Calculated properties

## CaB2SiO6 in R-3, +1% biaxial strain in the (11-20) plane
r2SCAN meta-GGA results
computed band gap: 6.70 eV

## Nb$_{2}$GaC MAX phase in P6$_{3}$/mmc, no. 194
r2SCAN meta-GGA results
density: 7.690 g/cm³
mean distance to the nearest neighbour: 2.345 Å
lattice constant a: 3.138 Å
lattice constant c: 13.55 Å
shortest distance from Ga to another atom: 2.823 Å
lab value: density 7.73 g/cm³, a = 3.13, c = 13.56 Å (powder)

## CoGe$_{2}$ in Pnnm, no. 58
r2SCAN meta-GGA results
volume: 15.0 Å³ per atom

## Pd$_{2}$AgCu$_{3}$ in P4/mmm, no. 123
DFT-LDA results
density of states within about 0.2 eV of the Fermi level: 0.236 states/eV per atom

## TiRhAg2 in I4/mmm
PET-OMat-S (machine-learned potential) results
volume: 16.0 Å³ per atom

## zircon-type HfSiO$_{4}$
r2SCAN+D3(BJ) results
remark: without LO-TO splitting
highest zone-center phonon: 1035 cm⁻¹
lab value: highest zone-centre phonon 1022 cm⁻¹ (powder, Raman spectroscopy)

## Zn3TeS2 in I212121, +1% biaxial strain in the (001) plane
DFT (PBEsol) results
remark: doubtful
static dielectric constant: 18.4

## Al$_{5}$N$_{2}$Sb$_{3}$ in Imm2, no. 44
DFT (PBEsol) results
volume: 19.3 Å³ per atom

## Pd$_{3}$Sn in R$\bar{3}$m, no. 166
TM results
volume: 15.8 Å³ per atom
lab value: Pd3Sn (Pm-3m): volume 15.71 Å³/atom (diffraction)

## Rb$_{2}$NaCaF$_{6}$ in Fm$\bar{3}$m, no. 225, at 3 GPa
r2SCAN meta-GGA results
lowest optical phonon at the zone centre (negative if imaginary): -39.64 cm⁻¹

## Cs2NaCdF6 in Fm-3m, +3.6% biaxial strain in the (001) plane, other dimensions held
HSE06 hybrid DFT results
density of states within about 0.2 eV of the Fermi level: 0.564 states/eV per atom
energy relative to the unstrained cell: 6.354 meV/atom
mean in-plane stress, positive in tension: 2.156 GPa

## TiRh$_{2}$Ge$_{2}$ in I4/mmm, no. 139, +1% biaxial strain in the (001) plane
HSE06 hybrid DFT results
computed band gap: 0.00 eV

## VCl$_{2}$ in C2/m, no. 12, +3% shear strain between [010] and [001]
r2SCAN+D3(BJ) results
magnetic moment: 0.00 μB per atom

## Cr$_{2}$AlB in P6$_{3}$/mmc, no. 194, +1.6% uniaxial strain along [11-20]
r2SCAN meta-GGA results
lattice constant c: 12.53 Å
density: 5.197 g/cm³
mean distance to the nearest neighbour: 2.154 Å
shortest distance from Cr to its first shell of neighbours: 1.999 Å
longest distance from Cr to its first shell of neighbours: 2.011 Å
mean transverse strain: -0.411 %

## Cs$_{2}$HgClBr$_{3}$ in Immm, no. 71
DFT-LDA results
volume: 35.4 Å³ per atom

## KNaSnF6 in P312
r2SCAN meta-GGA results
static dielectric constant: 4.5

## Ba$_{2}$CaWO$_{6}$ in C2/m, no. 12, +2% uniaxial strain along [001]
rev-vdW-DF2 results
energy relative to the unstrained cell: 3.158 meV/atom
uniaxial stress, positive in tension: 3.043 GPa

## ordered AgIn$_{0.5}$Al$_{0.5}$SSe in C2, no. 5
DFT (PBEsol) results
volume: 23.8 Å³ per atom

## ZrAgSn in I4mm
OFR2 results
formation energy: -0.13 eV per atom

## Mn$_{2}$WSi in Ama2, no. 40
r2SCAN meta-GGA results
remark: doubtful: a missing or small moment may come from starting with too little spin, or none
formation energy: 0.05 eV per atom

## As2Se3 in P-3m1
r2SCAN+D3(BJ) results
volume: 23.2 Å³ per atom
lab value: As2Se3 (P21/c): volume 25.62 Å³/atom (diffraction)

## Pb$_{3}$CdS$_{4}$ in C2/m, no. 12
mBJ results
hole mass (harmonic mean over directions): 0.357 m_e

## TiTa2NbC2 in Pm
HSE06 hybrid DFT results
density of states within about 0.2 eV of the Fermi level: 0.458 states/eV per atom

## Sc$_{2}$NiZn in Amm2, no. 38
r2SCAN meta-GGA results
formation energy: -0.38 eV per atom

## Ta2Ag in P4/nmm
vdW-DF-cx results
remark: doubtful: it includes the strain energy of another functional's geometry
formation energy: 0.13 eV per atom

## Pb2Cl5F in I4mm
PET-MAD-S 1.6 (machine-learned potential) results
highest zone-centre vibration of the computed cell: 351.9 cm⁻¹

## YbNi4Cd in F-43m
OFR2 results
density of states within about 0.2 eV of the Fermi level: 1.155 states/eV per atom

## ZrNiCuAl in F$\bar{4}$3m, no. 216
PBEsol+DMFT results
largest lasting moment of a d shell in the paramagnet: 0.069 μB
largest instantaneous moment of a d shell: 1.013 μB
mass enhancement of the quasiparticles: 1.134

## ordered Mg$_{0.25}$Cd$_{0.25}$Zn$_{0.5}$S in I$\bar{4}$2m, no. 121, -1.5% uniaxial strain along [110]
rMS-RPBEl results
volume: 22.2 Å³ per atom

## Ag$_{2}$Pd$_{3}$Sn$_{2}$ in R3m, no. 160
PET-OMAD-S (machine-learned potential) results
remark: without LO-TO splitting
highest zone-center phonon: 195 cm⁻¹

## InGeS in P4/nmm, no. 129
r2SCAN meta-GGA results
density of states within about 0.2 eV of the Fermi level: 0.336 states/eV per atom

## Na2WO4 in I-42m
r2SCAN0+SOC results
computed smallest direct gap: 7.576 eV